Simulation summary

[PBE] orthorhombic TiVO4 in Pmc21, No. 26: magnetic moment per atom = 0.17 Bohr magnetons per atom
[PBE] monoclinic Ni2PtFe3 in C2/m, No. 12: magnetic moment per atom = 1.62 Bohr magnetons per atom
[PBE] SrMn2As2 in P-3m1 (remark: not the ground state): magnetic moment per atom = 1.06 Bohr magnetons per atom
[PBEsol] LiVF4 in I41/a: magnetic moment per atom = 0.33 Bohr magnetons per atom
[LDA] L10 PtFe in P4/mmm: magnetic moment per atom = 1.55 Bohr magnetons per atom; vs experimental value: net moment 1.7 μB/atom
[PBE] HfVSe4 in P2/m: magnetic moment per atom = 0.19 Bohr magnetons per atom
[HSE03] CrCoS2Br2, 2D sheet: magnetic moment per atom = 0.50 Bohr magnetons per atom
[PBE] orthorhombic RuIrCo in Imm2, No. 44, (100) surface plane, 4.0 Å thick film: magnetic moment per atom = 0.31 Bohr magnetons per atom
[WC] hcp cobalt in P63/mmc, No. 194, (0001) surface plane, 14.1 Å thick film: magnetic moment per atom = 1.62 Bohr magnetons per atom
[r2SCAN] trigonal iron thiogallate, 2D sheet, 2-layer: magnetic moment per atom = 0.57 Bohr magnetons per atom
[PBE] CoPd, (001)-oriented film, roughly 9 Å in thickness, a {311} face of the cubic parent, outermost palladium substituted with rhodium: magnetic moment per atom = 1.29 Bohr magnetons per atom
[LDA] B20 manganese monogermanide, (001) surface plane, 9.4 Å thick film: magnetic moment per atom = 0.85 Bohr magnetons per atom
[PBEsol] cubic MnZn in Pm-3m, No. 221, (110) surface plane, 4.2 Å thick film: magnetic moment per atom = 1.65 Bohr magnetons per atom
[PBE] tetragonal LaMnAs in P4/nmm, No. 129: magnetic moment per atom = 0.36 Bohr magnetons per atom
[PBEsol] tetragonal Mn2ZnAl in P4/mmm, No. 123, (110) surface plane, 3.8 Å thick film: magnetic moment per atom = 1.68 Bohr magnetons per atom
[PBEsol] MnCoPtNi in Imma: magnetic moment per atom = 1.18 Bohr magnetons per atom